DFT results

compound & symmetry & system & functional & V/N [A^3/atom] & expt. \\
\hline
As & Im-3m, No. 229 & - & CHGNet 0.3.0 (machine-learned potential) & 19.2 & As (R-3m): volume 21.52 Å³/atom (299 K, diffraction) \\
ordered MnS0.5Se0.5 & R-3m, No. 166 & spins ferromagnetic & GGA-PBE & 17.8 & - \\
Ag2Al2SeS3 & C2 & - & GGA-PBEsol & 21.5 & - \\
As1 Ga1 In2 P2 & Imm2, No. 44 & - & PBE+D2 & 23.9 & - \\
Hf2 N7 Zr5 & C2/m, No. 12 & C2/m order with 33% unlike pairs & GGA-PBEsol & 11.7 & - \\
Co3Cu & P-3m1 & -1.5% biaxial strain in the (11-20) plane & PET-OMat-S (machine-learned potential) & 10.9 & - \\
YNbO4 & P-4m2 & at 20 GPa & GGA-PBEsol & 10.2 & YNbO4 (C2/c) at ambient pressure: volume 12.22 Å³/atom (diffraction) \\
zinc-blende CdS & - & -0.5% biaxial strain in the (110) plane & GGA-PBE & 25.7 & unstrained CdS (F-43m): volume 24.81 Å³/atom (diffraction) \\